- Cu6SnWSe8 (F-43m): PET-OMAD-S (machine-learned potential) polycrystalline P-wave velocity 3.507 km s⁻¹, vt (polycrystal) 1.711 km s⁻¹, Debye temperature ΘD from the average sound velocity 204.7 K
- La3Li2Sn2 (Immm), +2.4% isotropic strain within the (001) plane: r2SCAN distance from tin to the furthest atom in its first coordination sphere 2.762 angstrom, strain perpendicular to the (001) plane -1.856 %
- Mn3PdTi4 (P4/mmm): OFR2 (remark: doubtful: it includes the strain energy of another functional's geometry) ΔHf -0.36 eV per atom
- Nb11Ru (Immm): MACE-MPA-0 (machine-learned potential) ΔHf -0.09 eV per atom
- Fe2NiZnC (P4/mmm), spins parallel: PBEsol magnetic moment per atom 0.54 Bohr magnetons per atom
- O2Sr (Pnma), -1.6% isotropic strain within the (001) plane: r2SCAN median optical excitation energy 10.08 eV, avg. in-plane stress (+ = tension) -1.481 GPa
- AsLiSr (P6_3/mmc): r2SCAN calculated energy gap 1.64 eV
- wurtzite GaAs (P63mc), +1.5% biaxial strain in the (11-20) plane: LDA mean atomic volume 23.0 Å³/atom [experiment: unstrained GaAs (F-43m): volume 22.59 Å³/atom (diffraction)]
- F6MgV (P4/mmm), P4/mmm chemical order, 33% hetero-pairs: MVS maximum local spin moment 1.117 μ_B
- FeLa2MgO6 (C2/m), at 6 GPa: WC magnetic moment per atom 0.20 Bohr magnetons per atom
- Sn3S5Se (P3m1): HSE06+D3(BJ) (remark: doubtful: it includes the strain energy of another functional's geometry) ΔHf -0.25 eV per atom
- ClO6SrTl (P312): HSE06 mean atomic volume 13.6 Å³/atom
- PtNi8 (I4/mmm), no spin: HSE06 (remark: doubtful: it includes the strain energy of another functional's geometry) relative energy E_rel (FM-initialized state taken as zero) 413.6 meV per Ni atom
- BiTe2Cl4 (P-1): r2SCAN+D3(BJ) calculated smallest valence-to-conduction band gap at the same k-point 1.373 eV
- AsCdPSi (I2_12_12_1): HSE06 calculated energy gap 1.89 eV
- Al5Co4Mo (P4/mmm): r2SCAN+SOC mean atomic volume 12.0 Å³/atom